We ran DFT-PBEsol on TaNi2Al (Fm-3m) and found that its average volume per atom is 13.0 Å3/atom.

We ran DFT-HSE06 on tetragonal FrRb3Se2 (P-4m2, #115) and found that its average volume per atom is 46.2 Å3/atom.

When trigonal Sc5FeTe6 (P-31m, #162) is calculated with DFT-PBEsol, the net spin moment is 0.23 Bohr magnetons per atom.

We ran BLYP on tetragonal Cu2NiSn (P4/mmm, #123) and found that its N(E) within ~0.2 eV of E_F is 0.485 states/eV per atom and its ⟨v_F⟩ is 6.627 10⁵ m/s.

When Be2SSe (I-42d) (at 16 GPa) is calculated with DFT-HSE06, the calculated minimum direct energy gap is 3.369 eV.

When cubic Pd7Al (Fm-3m, #225) is calculated with DFT-r2SCAN, the formation energy is -0.32 eV atom⁻¹.

We ran RPA@r2SCAN on delafossite CuGaO2 and found that its formation energy is -1.58 eV atom⁻¹.

When In3Ga2Al2Sb7 (I-4m2) is calculated with DFT-PBEsol, the bulk modulus B is 47 GPa.

We ran PBEsol+D3(BJ) on monoclinic BeZnI2Br2 (C2, #5) (remark: doubtful: it includes the strain energy of another functional's geometry) and found that its mixing energy relative to BeZnI4 and BeZnBr4 in the I222 structure is 5.154 meV atom⁻¹.

When rhombohedral HgO (R3m, #160) is calculated with BEEF-vdW (remark: doubtful: it relaxed to a cell whose proportions differ from the given one's by over 8%), the formation energy is -0.14 eV atom⁻¹. Experiment gives HgO (Pnma) a formation enthalpy of -91 kJ/mol (298 K, Kubaschewski thermochemical tables).

When Heusler TiCo2Al (Fm-3m) (+3.6% biaxial strain in the (001) plane, other dimensions held) is calculated with DFT-PBEsol (remark: without LO-TO splitting), the ω_max(Γ) is 331 1/cm.

We ran DFT-PBEsol on Rb2SCl6 (Fm-3m) (remark: without LO-TO splitting) and found that its ω_max(Γ) is 351 1/cm.

When tetragonal W3TiSi8 (P4/mmm, #123) is calculated with PET-OMAD-S (machine-learned potential), the average volume per atom is 13.5 Å3/atom.

When orthorhombic Li2AgF3 (Immm, #71) is calculated with PET-MAD-S 1.6 (machine-learned potential) (remark: without LO-TO splitting), the ω_max(Γ) is 430 1/cm.

We ran MACE-MPA-0+D3(BJ) (machine-learned potential) on orthorhombic CdHg2Se3 (Cmc2_1, #36) and found that its formation energy is -0.32 eV atom⁻¹.

When rhombohedral HfSH2 (R3m, #160) (lattice parameters set to HfSeH2 values) is calculated with DFT-HSE06, the lowest optical-branch frequency at the BZ center (negative for an imaginary mode) is 232.6 1/cm.

We ran DFT-PBEsol on tetragonal Mg2LaCu2 (I4/mmm, #139) and found that its N(E) within ~0.2 eV of E_F is 0.655 states/eV per atom, its Drude ħω_p (rms average over x, y and z) is 5.280 eV, its intraband plasma frequency ω_p (E ∥ ab) is 5.283 eV, its intraband plasma energy for polarisation parallel to the c axis is 5.275 eV, its bulk resistivity × MFP, directional mean is 10.60 10⁻¹⁶ Ω m² and its in-plane ρ_0 × λ (⊥ c) is 10.75 10⁻¹⁶ Ω m².

We ran SevenNet-0 (machine-learned potential) on monoclinic Sr2LuAsO6 (C2/m, #12) and found that its average volume per atom is 12.9 Å3/atom.

When Ca4CoCuAg2N2 (I4/mmm) (on the lattice of Sr4CoCuAg2N2) is calculated with DFT-r2SCAN, the mean NN distance is 2.464 Å and the mean Ca-site bond distance (CN = 2) is 2.708 Å.

When RbAgS (P-6m2) is calculated with DFT-PBEsol, the lowest optical-branch frequency at the BZ center (negative for an imaginary mode) is 76.76 1/cm.

When orthorhombic YTiNO2 (I2_12_12_1, #24) is calculated with MACE-MPA-0 (machine-learned potential), the average volume per atom is 11.9 Å3/atom.

We ran CHGNet 0.3.0 (machine-learned potential) on tetragonal YNi2B2C (I4/mmm, #139) ((100) plane strained biaxially by -1.2%) and found that its strain energy per atom is 1.381 meV atom⁻¹ and its direction-averaged in-plane stress σ_ip (positive for tension) is -1.690 GPa.

When rhombohedral Zn2Ga2O5 (R3m, #160) is calculated with DFT-PBEsol (remark: doubtful), the total (electronic + ionic) dielectric constant is 13.0.

We ran DFT-HSE06 on orthorhombic HfNi2Si2 (Fmmm, #69) and found that its calculated VBM–CBM gap is 0.00 eV.